K2Ba5F12 (space group R-3m) (compare: mixture) was studied in RPBE, where its GGA-RPBE atomic volume equals 22.39 A^3/atom and its formation energy computed using the RPBE functional equals -3.530 eV/atom.
InNiSb (space group #216) was studied in DFT-r2SCAN, where its net magnetic moment μ equals 0.00 μB per atom.
CrFeO₃ (space group #161) was studied in r²SCAN+U, where its E_f equals -2.03 eV/atom.
When La2O2Te (I4/mmm) is measured, the volume is 22.13 Å³/atom (diffraction). Within DFT-HSE06, lanthanum oxytelluride (space group #164) is found to have a mean atomic volume of 22.4 A^3/atom.
Within r²SCANh, Li2Sr3B26 (space group Cmmm) is found to have a calculated E_g (direct) of 0.98 eV, a calculated E_g (with SOC) of 0.90 eV, a density ρ of 3.07 g/cc and a formation energy with respect to competing phases of 44 meV atom⁻¹.
Within DFT-r2SCAN, Ga₅Nb₆Ge₂Si₅ (space group #51) is found to have a density ρ of 7.05 g/cc, a formation energy with respect to competing phases of 18 meV atom⁻¹, a cohesive energy of the solid of 5.10 eV/atom and a DOS(E_F) of 0.25 per eV per atom.
Within r²SCAN+U, MnNaKAs₂O₆ (space group #4) is found to have a density ρ of 3.23 g/cc.
olivine-type GaYCaO₄ (space group #62) (ion: Mn2+) was studied in a hybrid's calculation of manganese's light (HSE06 ΔSCF on r²SCAN+U's structure, scaled to measurement), where its photon energy of Mn(II) emission equals 1.7 eV.
Within DFT-r2SCAN, Al₄Zn₄Cd₃Se₁₂ (space group #1) is found to have a mean atomic volume of 25.4 A^3/atom.
W₄NaK₃Cs₄S₁₆(011) (space group #1) (against: water) was studied in r²SCAN+rVV10, where its ionization energy (IE) calculated with a semilocal XC functional equals 5.37 eV and its electron affinity E_ea calculated with a semilocal XC functional equals 3.30 eV.
Within r²SCAN+U, scaled to measurement, Sr3(SO4)F4 (space group Pmma) is found to have an E_em(Mn²⁺) from r²SCAN+U of 1.98 eV.
TaSc₂C₂ (space group #164) was studied in DFT-r2SCAN, where its mean atomic volume equals 14.4 A^3/atom.
Experiment gives NiTiO3 (R-3) a saturation moment per atom of 0.446 μB (in a saturating field, 1.5 K, pulsed-field magnetisation). Within DFT-HSE06, nickel titanate (space group #161) is found to have a net magnetic moment μ of 0.00 μB per atom.
HfMoO5 (space group C2/c) was studied in DFT-r2SCAN, where its calculated E_g (direct) equals 2.56 eV.
Within DFT-r2SCAN, WRe2Rh3 (space group P2/c) is found to have an average formation energy E_f for a vacancy set of 3.06 eV.
Within DFT-r2SCAN, Al₄Si₂C₅ (space group #14) is found to have a density ρ of 3.08 g/cc, a formation energy with respect to competing phases of 26 meV atom⁻¹ and a cohesive energy of the solid of 5.84 eV/atom.
KNiCu5AlAs2 (space group R3m) was studied in DFT-r2SCAN, where its bulk modulus B_0 equals 74 GPa.
Within DFT-PBEsol, Ti4Ge3 (space group I-43d) is found to have an E_f of -0.69 eV/atom.
Within r²SCAN+rVV10, holmium arsenate (space group #141) is found to have a bulk modulus B_0 of 155 GPa.
Within r²SCAN, against HSE06's band edges, H at an interstitial site in Al₅AgSe₅S₃ (space group #215) is found to have a donor depth below E_c of 0.76 eV, an acceptor ionization energy ΔE_A from the valence band edge of 1.45 eV, a depth of the defect's deepest level from the nearer band edge of 0.76 eV and an E_f(H_i⁺, E_F = E_VBM) of 0.53 eV.
Measurements on Ca3Ga3TaSi2O14 (P321) find a volume of 12.34 Å³/atom (293 K, diffraction). Within DFT-HSE06, CTGS (CTGS) is found to have a mean atomic volume of 12.4 A^3/atom.
Within DFT-r2SCAN, ScFeOs2Al2 (space group P-3m1) is found to have a current spin polarisation (positive for majority spin) of 0.00 %, a min. plasma freq. over all directions of 2.68 eV, an ω_p (maximum over directions) of 3.75 eV, a ρλ figure of merit of 21.2 10⁻¹⁶ Ω m², a ρ × λ (best axis) of 17.6 10⁻¹⁶ Ω m² and a ρλ along the worst axis of 35.4 10⁻¹⁶ Ω m².
Ag₂SiS₃(110) (space group #9) was studied in r²SCAN+rVV10, where its specific surface energy equals 0.46 J m⁻².
PtBaO₂ (space group #62) was studied in DFT-r2SCAN, where its E_f equals -1.81 eV/atom.